With GGA-PBEsol, we obtain for BaPtF6 (barium hexafluoridoplatinate(IV)) (R-3, #148) (remark: doubtful: it includes the strain energy of another functional's geometry) a ΔE_f of -2.38 eV per atom.
In experiments on Ti3Sn (P63/mmc) at ambient pressure, the melting point is 1943 K (quoted from the Ti-Sn phase diagram). Calculations on D019 Ti3Sn (P63/mmc) (at 12 GPa) with GGA-PBEsol yield an electronic density of states near the Fermi level (within about 0.2 eV) of 0.953 states/eV per atom and a temperature of fusion (T_fus) of 2134 K.